Calculated properties

We ran GFN1-xTB (tight binding) on Ga6N5P in Cm and found that its mean atomic volume is 14.5 Å³ per atom.
When ordered Cd$_{0.75}$Zn$_{0.25}$S$_{0.5}$Se$_{0.5}$ in Cm, #8 is calculated with r2SCAN+rVV10, the mean atomic volume is 25.2 Å³ per atom.
We ran GFN1-xTB (tight binding) on ordered InP$_{0.25}$As$_{0.5}$Sb$_{0.25}$ in P3m1, #156 (P3m1 order with 20% unlike pairs) and found that its mean atomic volume is 29.1 Å³ per atom.
We ran Stillinger-Weber (force field) on Cd5HgSe6 in Cm (-1.2% uniaxial strain along [100]) and found that its mean atomic volume is 27.6 Å³ per atom.
When 10H-SiC in P3m1, #156 is calculated with Tersoff (force field), the mean atomic volume is 10.1 Å³ per atom. When SiC (P3m1) is measured, the volume is 10.34 Å³/atom (diffraction).
When In$_{4}$N$_{3}$As in Pmm2, #25 (at 5 GPa) is calculated with PET-OMat-S (machine-learned potential), the mean atomic volume is 17.9 Å³ per atom.
We ran DFT (r2SCAN) on InGa3Sb4 in R3m (at 8 GPa) and found that its mean atomic volume is 27.0 Å³ per atom.
We ran PET-OMAD-S+D3(BJ) (machine-learned potential) on HfSnS4 in P3m1 and found that its mean atomic volume is 20.9 Å³ per atom.
We ran r2SCAN+SOC on SrBiO$_{2}$I in Cmcm, #63 and found that its mean atomic volume is 23.3 Å³ per atom. When it is measured, the volume is 22.80 Å³/atom (diffraction).
When YSc3AlN5 in Cm (+0.5% biaxial strain in the (010) plane) is calculated with DFT (PBEsol), the mean atomic volume is 11.4 Å³ per atom.
We ran PET-MAD-S 1.6 (machine-learned potential) on HfGeO4 in Pmn21 (-1.6% biaxial strain in the (001) plane) and found that its mean atomic volume is 17.3 Å³ per atom. When unstrained HfGeO4 (I41/a) is measured, the volume is 10.34 Å³/atom (diffraction).
When ordered In$_{0.5}$Ga$_{0.25}$Al$_{0.25}$Sb in R3m, #160 (+1% biaxial strain in the (0001) plane) is calculated with PET-OMat-S (machine-learned potential), the mean atomic volume is 33.8 Å³ per atom.
When YSi$_{2}$ in P6/mmm, #191 is calculated with PET-MAD-S 1.6 (machine-learned potential), the mean atomic volume is 19.2 Å³ per atom. Measurements on YSi2 (P6/mmm) find a volume of 17.53 Å³/atom (diffraction).
We ran revPBE on monoclinic AlNbO4 in C2/m and found that its mean atomic volume is 12.3 Å³ per atom.
When GaAl$_{2}$NP$_{2}$ in P3m1, #156 is calculated with PET-MAD-S 1.6+D3(BJ) (machine-learned potential), the mean atomic volume is 16.7 Å³ per atom.
When ZrFeH$_{2}$ in Cmmm, #65 is calculated with DFT (PBEsol), the mean atomic volume is 8.6 Å³ per atom.